Calculated properties

PBEsol run on Mg₂ZnO₃ in I4/mmm, +1.6% uniaxial strain along [100], other dimensions held (remark: without LO-TO splitting) finished: highest Γ-point phonon frequency = 553 cm-1
PBE0 run on Li₆PBi in P-6m2 finished: calculated minimum direct band gap = 2.298 eV
PET-OMat-S (machine-learned potential) run on Bi-IV in Cmce finished: atomic volume = 32.4 A^3/atom; vs lab value: Bi (R-3m): volume = 35.38 Å³/atom (diffraction)
LDA run on CdZnS2 in P-4m2, on the lattice of CdZnSe2 finished: single-crystal elastic constant C33 = 64.94 GPa, single-crystal elastic constant C44 = 34.83 GPa, isotropic Poisson ratio (VRH) = 0.218, polycrystalline longitudinal sound velocity = 4.218 km/s, speed of sound (shear waves, polycrystal) = 2.534 km/s, θD from the mean sound velocity = 288.9 K
PBE run on GeSi₂O₆ in C2 (remark: doubtful) finished: hole effective mass (harmonic mean over directions) = 3.231 m_e
LDA run on MgZnO₂ in C2/m, -2.4% uniaxial strain along [100] finished: effective mass of electrons = 0.28 m_e
PBEsol run on V6PtPd in Pm-3 finished: lattice parameter a = 4.752 Å, theoretical density = 9.395 g/cm³, nearest-neighbor distance averaged over all atoms = 2.439 Å, d_min(Pd–first shell) = 2.658 Å, longest Pd bond length in the first coordination shell = 2.658 Å
PBEsol run on Ga₆P₄SbAs in Pm finished: hole effective mass (harmonic mean over directions) = 0.156 m_e